DFT results

- 4H-ZnS [P63mc]: Stillinger-Weber (force field) volume 19.8 Å³ per atom [lab value: volume 19.81 Å³/atom (4-layer polytype, diffraction)]
- tetragonal MgNa₂GeTe₄ [I4̄2m, #121]: HISS volume 29.9 Å³ per atom
- tetragonal VCo [P4/mmm, #123]: DFT-PBEsol density of states within about 0.4 eV of the Fermi level 1.181 states/eV per atom
- Sr2PtH4 [I4/mmm]: LDA+SOC calculated band gap 1.05 eV
- tetragonal Al₆PAs₅ [P4̄m2, #115], at 4 GPa: hybrid DFT (HSE06) calculated smallest direct gap 2.036 eV
- rhombohedral InTi₂N [R3m, #160]: MVS density of states within about 0.2 eV of the Fermi level 0.542 states/eV per atom, mean Fermi velocity 2.925 10⁵ m/s
- Sc2PBi [P63/mmc], at 1.5 GPa: hybrid DFT (HSE06) density of states within about 0.2 eV of the Fermi level 0.280 states/eV per atom
- tetragonal RuWVTa [P4mm, #99], -4.5% uniaxial strain along [110], other dimensions held: rVV10 density of states within about 0.2 eV of the Fermi level 0.518 states/eV per atom, mean Fermi velocity 3.422 10⁵ m/s, energy relative to the unstrained cell 40.93 meV/atom, uniaxial stress, positive in tension -19.11 GPa
- IrPtGe [P-62m]: rev-vdW-DF2 energy of formation -0.02 eV per atom
- monoclinic TaLaBa₂O₆ [C2/m, #12]: DFT (LDA) volume 15.5 Å³ per atom
- tetragonal Hg₂SSe [P4̄m2, #115]: Stillinger-Weber (force field) (remark: without LO-TO splitting) top optical phonon 342 cm⁻¹
- tetragonal Ga₂BaPo₄ [I422, #97]: hybrid DFT (HSE06) calculated band gap 0.50 eV
- orthorhombic Al₃GaInAs₅ [Imm2, #44]: SOGGA calculated smallest direct gap 0.932 eV
- tetragonal AlGaPSb [P4̄m2, #115], at 1.5 GPa: DFT (r2SCAN) lowest optical phonon at the zone centre (negative if imaginary) 56.53 cm⁻¹, mean lattice thermal conductivity at 300 K 27.05 W/(m K), lattice thermal conductivity across the c axis at 300 K 31.06 W/(m K), lattice thermal conductivity along the c axis at 300 K 19.04 W/(m K), mean lattice thermal conductivity at 300 K with a single isotope of each element 27.88 W/(m K)
- Hf2NbC3 [P-3m1], +1.6% uniaxial strain along [0001]: MS-B86bl volume 12.1 Å³ per atom
- BaGa2Se4 [Cccm]: BEEF-vdW energy of formation -1.13 eV per atom